Simulation summary

[MACE-MPA-0 (machine-learned potential)] Ge5 Si3 Sn2 in I-4m2, (001)-plane biaxial strain: -2.4%: average volume per atom = 24 Å^3/atom
[DFT (LDA)] defect chalcopyrite ZnAl2Se4: average volume per atom = 23 Å^3/atom; vs experimental value: volume 23.58 Å³/atom (diffraction)
[SevenNet-0 (machine-learned potential)] alpha-cristobalite GaPO4, -1.6% [010] uniaxial strain: average volume per atom = 15 Å^3/atom; vs experimental value: unstrained GaPO4 (C2221): volume 13.89 Å³/atom (diffraction)
[MACE-MPA-0 (machine-learned potential)] Al1 As1 Ga1 Sb1 in Pmm2: average volume per atom = 27 Å^3/atom
[DFT-r2SCAN] Al2 Cu1 Ru1 in P4/mmm: average volume per atom = 13 Å^3/atom
[DFT-PBE] Cu1 Ni3 in I4/mmm, -1.5% [110] uniaxial strain: average volume per atom = 11 Å^3/atom
[SCC-DFTB (tight binding)] bcc Si in Im-3m: average volume per atom = 17 Å^3/atom; vs experimental value: Si (Fd-3m): volume 20.02 Å³/atom (298 K, diffraction)
[PET-MAD-S 1.6 (machine-learned potential)] Pb3 S6 W1 in Fm-3m: average volume per atom = 26 Å^3/atom
[DFT-PBE] Al4P3As in P-4m2: average volume per atom = 21 Å^3/atom
[rev-vdW-DF2] SnGeO2 in P4/nmm: average volume per atom = 16 Å^3/atom
[DFT-PBE] Co1 Fe1 in P-6m2, (0001)-plane biaxial strain: -1%: average volume per atom = 11 Å^3/atom; vs experimental value: unstrained Co1 Fe1 (Pm-3m): volume 11.66 Å³/atom (diffraction)
[PET-OMat-S (machine-learned potential)] Ge1 Si3 in C2/m, pressure: 3 GPa: average volume per atom = 20 Å^3/atom
[DFT-PBEsol] La1 Se3 Y1 in P3m1: average volume per atom = 27 Å^3/atom
[DFT-r2SCAN] Ge1 N8 Si3 Sn2 in Pm, -1.2% [001] uniaxial strain: average volume per atom = 12 Å^3/atom
[DFT-PBE] Ni2Cu2In3Sn in Pmm2: average volume per atom = 18 Å^3/atom
[DFT (LDA)] Hf2 N5 Ti2 Zr1 in R3m, (0001)-plane biaxial strain: +1.5%: average volume per atom = 11 Å^3/atom